Computed values

AuGaMg (space group P-62m) by DFT (PBEsol) (remark: doubtful) → density of states within about 0.2 eV of the Fermi level 0.271 states/eV per atom
FeGeSc (space group P-62m), on the lattice of ScRuGe by DFT (PBEsol) → density of states within about 0.2 eV of the Fermi level 0.603 states/eV per atom
TiZrSe4 (space group P-6m2) by DFT-LDA (remark: doubtful) → density of states within about 0.2 eV of the Fermi level 0.372 states/eV per atom
NiCuAl2 (space group Imm2) by DFT (PBE) → density of states within about 0.2 eV of the Fermi level 0.393 states/eV per atom, mean Fermi velocity 6.564 10⁵ m/s, Drude plasma energy (mean over directions) 6.406 eV, resistivity times mean free path, ρλ (mean over directions) 9.406 10⁻¹⁶ Ω m²
CHf₂N₃Nb₂ (space group Pm), +1.5% biaxial strain in the (001) plane by DFT (PBEsol) → density of states within about 0.2 eV of the Fermi level 0.319 states/eV per atom, energy relative to the unstrained cell 7.949 meV/atom, mean in-plane stress, positive in tension 7.680 GPa
Pt3NiSi4 (space group Pm), -1% biaxial strain in the (010) plane by DFT (PBE) → density of states within about 0.2 eV of the Fermi level 0.272 states/eV per atom, energy relative to the unstrained cell 2.158 meV/atom, mean in-plane stress, positive in tension -2.533 GPa
NbSe₂Te₂W (space group P3m1) by DFT-LDA → density of states within about 0.2 eV of the Fermi level 0.562 states/eV per atom
MoN₂W (space group P-3m1) by DFT (PBEsol) → density of states within about 0.2 eV of the Fermi level 0.431 states/eV per atom, mean Fermi velocity 7.474 10⁵ m/s
CsCl-type CoTi by DFT (PBE) → density of states within about 0.2 eV of the Fermi level 0.859 states/eV per atom, mean Fermi velocity 3.541 10⁵ m/s, spin polarisation near the Fermi level 48.46 %, largest spin moment on one atom 1.015 μB
AlNTi₂ MAX phase, -0.5% biaxial strain in the (10-10) plane by DFT-LDA → density of states within about 0.2 eV of the Fermi level 0.454 states/eV per atom
Ge3Sn (space group P21/m) by r2SCAN meta-GGA → density of states within about 0.2 eV of the Fermi level 0.086 states/eV per atom
Zn2BiBr (space group P3m1) by DFT-LDA → density of states within about 0.2 eV of the Fermi level 0.183 states/eV per atom, mean Fermi velocity 4.531 10⁵ m/s
Ca₂N (space group R-3m) by PBE+D3(BJ) → density of states within about 0.2 eV of the Fermi level 0.314 states/eV per atom, mean Fermi velocity 4.412 10⁵ m/s, Drude plasma energy (mean over directions) 2.666 eV, Drude plasma energy (in the basal plane) 3.186 eV, Drude plasma energy (along c) 1.008 eV, resistivity times mean free path, ρλ (mean over directions) 30.98 10⁻¹⁶ Ω m² [measured: plasma energy = 2.78 eV (Drude-Lorentz fit to reflectivity)]
TiTaC2 (space group R-3m), -1% uniaxial strain along [0001] by DFT (PBE) → density of states within about 0.2 eV of the Fermi level 0.292 states/eV per atom, mean Fermi velocity 6.760 10⁵ m/s
B₄CoFeNi₂ (space group Pm), -3.6% uniaxial strain along [100] by RPBE → density of states within about 0.2 eV of the Fermi level 0.401 states/eV per atom
L12 TaIr3 (space group Pm-3m) by DFT-LDA → density of states within about 0.2 eV of the Fermi level 0.356 states/eV per atom, mean Fermi velocity 6.342 10⁵ m/s
NbS₄W (space group P-6m2) by LDA (VWN) → density of states within about 0.2 eV of the Fermi level 0.448 states/eV per atom
Ni3Sn (space group Pmmn) by DFT (PBEsol) (remark: doubtful) → density of states within about 0.2 eV of the Fermi level 0.622 states/eV per atom
MgCrPBr (space group Pmm2), +4.5% shear strain between [010] and [001] by LDA (VWN) → density of states within about 0.2 eV of the Fermi level 0.408 states/eV per atom, mean Fermi velocity 2.747 10⁵ m/s, spin polarisation near the Fermi level 99.95 %, largest spin moment on one atom 3.324 μB
CoMn (space group R-3m), +3.6% shear strain between [11-20] and [0001] by DFT (PBE) (remark: doubtful: the cells may be in different spin or electronic states, so their differences needn't come from the stated change) → density of states within about 0.2 eV of the Fermi level 1.631 states/eV per atom, mean Fermi velocity 3.240 10⁵ m/s, spin polarisation near the Fermi level -2.69 %, largest spin moment on one atom 0.127 μB
NiZr₂ (space group I4/mcm) by DFT-LDA → density of states within about 0.2 eV of the Fermi level 0.971 states/eV per atom
Cu₃Rh (space group Cmmm), -1.5% biaxial strain in the (001) plane by DFT-LDA → density of states within about 0.2 eV of the Fermi level 0.699 states/eV per atom, mean Fermi velocity 3.979 10⁵ m/s
ScLuTi2O6 (space group P-3m1) by vdW-DF-C09 → density of states within about 0.2 eV of the Fermi level 0.454 states/eV per atom, spin polarisation near the Fermi level 52.06 %, largest spin moment on one atom 0.461 μB
N₄ScTi₃ (space group Cmmm) by AM05+U → density of states within about 0.2 eV of the Fermi level 0.358 states/eV per atom